In2Al3PAs4 (space group I-4m2), at 8 GPa by PBEsol (remark: without LO-TO splitting) -> highest-frequency Γ mode without LO–TO splitting 449 cm-1
Cd2Sn3O8 (space group C2/m), at 1.5 GPa by r2SCAN (remark: without LO-TO splitting) -> highest-frequency Γ mode without LO–TO splitting 659 cm-1
Fr2LuAgBr6 (space group Fm-3m), +0.75% uniaxial strain along [110] by PBEsol (remark: without LO-TO splitting) -> highest-frequency Γ mode without LO–TO splitting 184 cm-1
CuAgB2S4 (space group I-4) by PBEsol (remark: without LO-TO splitting) -> highest-frequency Γ mode without LO–TO splitting 650 cm-1
Be2Si2P3Bi (space group C2) by PBEsol (remark: without LO-TO splitting) -> highest-frequency Γ mode without LO–TO splitting 589 cm-1
In3GaSe2S2 (space group R3m), -1.5% uniaxial strain along [11-20] by PET-OMat-S+D3(BJ) (machine-learned potential) (remark: without LO-TO splitting) -> highest-frequency Γ mode without LO–TO splitting 289 cm-1
GaIn4As3P2 (space group R3m) by GFN1-xTB (tight binding) (remark: without LO-TO splitting) -> highest-frequency Γ mode without LO–TO splitting 343 cm-1
InB3N3P (space group R3m) by HSE06 (remark: without LO-TO splitting) -> highest-frequency Γ mode without LO–TO splitting 1258 cm-1
Rh2ZnIn (space group P4/mmm) by AM05 (remark: without LO-TO splitting) -> highest-frequency Γ mode without LO–TO splitting 202 cm-1
AuCu4 (space group I4/m) by EAM (force field) (remark: without LO-TO splitting) -> highest-frequency Γ mode without LO–TO splitting 221 cm-1
ZrGe2N4 (space group R3m) by r2SCAN (remark: without LO-TO splitting) -> highest-frequency Γ mode without LO–TO splitting 874 cm-1
In4BiSb2Se (space group I-42m), +2% biaxial strain in the (100) plane by LDA (remark: without LO-TO splitting) -> highest-frequency Γ mode without LO–TO splitting 171 cm-1
Ge4SnSSe4 (space group R3m), +0.75% uniaxial strain along [1-100] by r2SCAN (remark: without LO-TO splitting) -> highest-frequency Γ mode without LO–TO splitting 255 cm-1
InYSn2 (space group P4/mmm) by PBEsol (remark: without LO-TO splitting) -> highest-frequency Γ mode without LO–TO splitting 160 cm-1
NiAu3In2 (space group P-3m1) by PET-OMat-S (machine-learned potential) (remark: without LO-TO splitting) -> highest-frequency Γ mode without LO–TO splitting 152 cm-1
alpha′-Ag3In (space group Pm-3m), -0.5% uniaxial strain along [111] by HISS (remark: doubtful: the k-mesh, or the interpolation on it, may be too coarse; without LO-TO splitting) -> highest-frequency Γ mode without LO–TO splitting 149 cm-1
LaTlSe2 (space group R-3m) by PBEsol (remark: without LO-TO splitting) -> highest-frequency Γ mode without LO–TO splitting 153 cm-1
Fr3CsPt2H4 (space group Amm2), +3% biaxial strain in the (100) plane, other dimensions held by r2SCAN (remark: without LO-TO splitting) -> highest-frequency Γ mode without LO–TO splitting 1954 cm-1
zinc metasilicate (ZnSiO3) (space group R32) by PBEsol (remark: without LO-TO splitting) -> highest-frequency Γ mode without LO–TO splitting 795 cm-1
Zr2S (space group P6_3/mmc) by r2SCAN (remark: without LO-TO splitting) -> highest-frequency Γ mode without LO–TO splitting 317 cm-1
altaite (lead telluride), +3.6% uniaxial strain along [111] by PBEsol (remark: without LO-TO splitting) -> highest-frequency Γ mode without LO–TO splitting 44 cm-1 [experimental value: unstrained PbTe (rock salt, Fm-3m): highest zone-centre phonon = 18 cm⁻¹ (5 K, optical spectroscopy)]
CuGeAsTe (space group R3m) by SevenNet-0 (machine-learned potential) (remark: without LO-TO splitting) -> highest-frequency Γ mode without LO–TO splitting 205 cm-1
CuAl2-type Zr2Ni, +2.25% uniaxial strain along [110], other dimensions held by PBEsol (remark: without LO-TO splitting) -> highest-frequency Γ mode without LO–TO splitting 218 cm-1
TiNH (space group F-43m), on the lattice of ZrNH by PET-OMAD-S (machine-learned potential) (remark: without LO-TO splitting) -> highest-frequency Γ mode without LO–TO splitting 883 cm-1